Compound  Symmetry  Case  Method  Volume per atom [Å³ per atom]  lab value
Ta5NbN6  Cm  at p = 20 GPa  PET-MAD-S 1.6 (machine-learned potential)  10.8  -
PdAuGe2  Pmn21  -  PET-OMAD-S (machine-learned potential)  17.0  -
NaAlGe  P4/nmm  -  DFT (PBEsol)  21.2  volume 21.46 Å³/atom (diffraction)
MgFe3O2F6  P2_1/c  -  PBE+U  11.8  -
calcite-type MnCO3  -  -  CHGNet 0.3.0 (machine-learned potential)  10.9  volume 10.29 Å³/atom (295 K, diffraction)
TiN  P6_3/mmc  -  RPBE  9.8  TiN (Fm-3m): volume 9.49 Å³/atom (diffraction)
La2WMoN6  Pmm2  uniaxial [010] strain of +1.2%  DFT (PBE)  13.8  -
Ge4C  C2/m  -  GFN1-xTB (tight binding)  19.3  -
HfNb2TiO8  Cmm2  uniaxial [001] strain of +1.5%  MACE-MPA-0 (machine-learned potential)  12.1  -
Au3In  Pmmn  +0.8% uniaxial strain along [100]  DFT (PBEsol)  17.9  unstrained Au3In (Pmmn): volume 17.98 Å³/atom (diffraction)
WMoS4  C2/m  at 1.5 GPa  GFN1-xTB (tight binding)  16.9  -
InGaO3  Cm  uniaxial [010] strain of +1.5%  DFT (PBEsol)  12.1  unstrained InGaO3 (P63/mmc): volume 11.42 Å³/atom (diffraction)
Ir  Fd-3m  -  DFT (r2SCAN)  15.3  Ir (Fm-3m): volume 14.15 Å³/atom (diffraction)
MgZnCu  Imma  -  SevenNet-l3i5 (machine-learned potential)  15.4  -
wurtzite GaP  -  -  vdW-DF-C09  20.7  GaP (F-43m): volume 20.24 Å³/atom (diffraction)
fluorite-type NiSi2  -  (111) in-plane biaxial strain of +1.5%  vdW-DF-C09  13.6  unstrained NiSi2 (Fm-3m): volume 13.17 Å³/atom (diffraction)